PBEsol run on hexagonal cadmium(II) selenide(11-20) slab, 4.3 Å slab finished: surface energy σ = 0.3 J/m2
PBEsol run on GaNbO4 (C2/m), (100) surface, 6.0 Å film finished: ionization potential (IP) = 7.6 eV
PET-OMat-S (machine-learned potential) run on VHf3N4 (Cmmm, orthorhombic), point defect C_N (next to 5 Hf and 1 V), 1 out of 16 finished: substitution energy E_sub = 1.4 eV
MACE-MPA-0 (machine-learned potential) run on SiGe5 (I-4m2, tetragonal) finished: volume per atom = 23 A^3/atom
PBE run on LaSO(110) slab (Cmce, orthorhombic), 10.9 Å slab finished: ionization potential (IP) = 3.7 eV
PBEsol run on rock-salt muriate of potash(001) slab (Fm-3m, cubic), 12.5 Å slab (remark: doubtful) finished: minimum atomic pair distance r_min = 3.092 Å
PBE run on AlGa2P2As(11-20) slab (P3m1, trigonal), 5.9 Å slab finished: ionization potential (IP) = 5.4 eV
PBEsol run on Ga2In3P2As3 (Imm2, orthorhombic) finished: alloy formation enthalpy from the Imm2 parent compounds Ga5P2As3 and In5P2As3 = 20.40 meV per atom
PBEsol run on rock-salt ZrN (Fm-3m), (001) surface, 6.8 Å film (remark: doubtful) finished: electron work function = 2.2 eV [experiment: ZrN (Fm-3m): work function 3.9 eV]
PBE run on Mg6S5Se (P3m1), Sb substituting for Se, 1 in 4 (remark: doubtful: it includes the strain energy of another functional's geometry) finished: substitution energy E_sub = 3.4 eV
PBE+D3(BJ) run on Ga2AlInSb4 (Pmm2, orthorhombic) (remark: doubtful: it includes the strain energy of another functional's geometry) finished: ΔEf = -0.1 eV atom⁻¹
SevenNet-l3i5 (machine-learned potential) run on chalcopyrite silver selenogallate(110) slab, 6.3 Å slab finished: surface energy σ = 0.3 J/m2
LDA run on ZrTiO4 (zirconium titanate) (P2/c, monoclinic), (001) slab, 5.2 Å slab finished: calculated E_gap = 2.9 eV [experiment: bulk ZrTiO4 (alloy, Pbcn): band gap 3.65 eV (diffuse reflectance at room temperature)]
LDA run on Hf2CN (R-3m, rhombohedral), point defect Ti_Hf, 12.5% Ti substitution finished: electronic density of states near the Fermi level (within about 0.4 eV) = 0.249 states/eV per atom
LDA (VWN) run on GaS (gallium monosulfide) (R-3m, rhombohedral) finished: calculated Eg (direct) = 1.239 eV [experiment: GaS (3-layer polytype, R-3m): band gap 2.55 eV (film, room-temperature photoluminescence)]
PBEsol run on Mn4N (tetramanganese nitride) (Pm-3m, cubic), point defect O_N, 25% O substitution (remark: doubtful) finished: electronic density of states near the Fermi level (within about 0.4 eV) = 0.995 states/eV per atom, near-EF spin polarization = 33.27 %, total magnetization of the cell = 6.867 μB, highest spin magnetic moment among all atomic sites = 2.989 μB
r2SCAN+rVV10 run on Hf4CN2 (I-4m2, tetragonal), neutral point defect V_N (site 1 of 2), 35 atoms/cell finished: electronic density of states near the Fermi level (within about 0.4 eV) = 0.456 states/eV per atom
MACE-MPA-0 (machine-learned potential) run on MgYAg (P31m), neutral Ag-on-Y antisite, 27-atom cell, from the pure elements finished: energy of formation = 1.0 eV
rev-vdW-DF2 run on Mo3WC4(100) slab (Imm2, orthorhombic), 7.2 Å slab finished: electron work function = 4.7 eV
PBE run on NbHfCN (P3m1, trigonal), point defect H_N, 1 out of 9 (remark: doubtful: it includes the strain energy of another functional's geometry) finished: substitution energy E_sub = 2.4 eV
PBE run on Li2NaRbO2(100) slab (Pmn2_1, orthorhombic), 5.2 Å slab (remark: doubtful: it includes the strain energy of another functional's geometry) finished: surface energy σ = 0.4 J/m2
PBE+D3(BJ) run on BiSbSe3 (R3m, rhombohedral) finished: bulk modulus B = 46 GPa
HSE06@PBE run on zinc-blende GaN (F-43m), (110) surface, 14.6 Å film finished: ionization potential (IP) = 6.7 eV [experiment: GaN (P63mc): ionisation energy 7.5 eV (p-type; sum of electron affinity and band gap)]
PBEsol run on Na6SbBi (P-6m2), (11-20) surface, 10.7 Å film finished: avg. NN distance rNN = 3.084 Å, slab thickness d between the centres of the outermost atoms = 8.516 Å, minimum atomic pair distance r_min = 2.962 Å